First-principles data

mBJ gives tetragonal BeZn3S4 (I-42m, #121) a hole mass (harmonic mean over directions) of 0.575 m_e.
r2SCAN+rVV10 predicts that C15 LaRh2 (Fd-3m, #227) has a volume of 18.4 Å³ per atom. When it is measured, the volume is 18.63 Å³/atom (diffraction).
DFT (PBEsol) gives tetragonal lithium aluminum telluride (LiAlTe2) (I4/mcm, #140) (remark: without LO-TO splitting) a top optical phonon of 340 cm⁻¹.
HSE12s predicts that rhombohedral NaFe2BiO6 (R3, #146) has a calculated band gap of 0.23 eV.
r2SCAN meta-GGA gives Ta2Mo (C2/m) an electron-phonon coupling constant λ of 0.762 and an electrons' mean free path at 300 K of 6.552 nm.
DFT-LDA predicts that orthorhombic Sn2S3Te (Pmn21, #31) has a calculated band gap of 0.00 eV.
r2SCAN+rVV10 gives rhombohedral TiTaAgC (R3m, #160) a density of states within about 0.2 eV of the Fermi level of 0.363 states/eV per atom, a mean Fermi velocity of 2.455 10⁵ m/s, a Drude plasma energy (mean over directions) of 1.981 eV, a Drude plasma energy (in the basal plane) of 2.148 eV, a Drude plasma energy (along c) of 1.595 eV and a resistivity times mean free path, ρλ (mean over directions) of 41.42 10⁻¹⁶ Ω m².
DFT (PBEsol) predicts that NbW3CN3 (P-6m2) has a calculated band gap of 0.00 eV.
r2SCAN meta-GGA gives In5Ga2AsSb6 (R3m) an energy of formation of -0.24 eV per atom.
WC predicts that cubic lutetium niobate (LuNbO4) (F-43m, #216) has a mean electron mass of 1.01 electron masses.
HISS gives Sc2Se3 (Pnma) a calculated band gap of 0.86 eV. In experiments on Sc2Se3 (Fddd), the band gap is 2.13 eV.
r2SCAN meta-GGA predicts that tetragonal Ge13C (I-4m2, #119) (under biaxial strain of +1% in the (001) plane) (remark: without LO-TO splitting) has a top optical phonon of 456 cm⁻¹.